First-principles data

1. tetragonal MnFeAl2Sn2 (space group #115), -3.6% (001) biaxial strain: AM05 V/N 16 A^3/atom
2. monoclinic NbMoAs4 (space group #8), -1.2% uniaxial deformation along [010]: PET-MAD-S 1.6 (machine-learned potential) V/N 18 A^3/atom
3. forsterite (Mg2SiO4): PET-OMat-S (machine-learned potential) V/N 11 A^3/atom [experiment: volume 10.33 Å³/atom (298 K, diffraction)]
4. alpha-LiAlO2 (space group #166): PBE+D3(BJ) V/N 8 A^3/atom [experiment: LiAlO2 (P41212): volume 10.43 Å³/atom (345 K, diffraction)]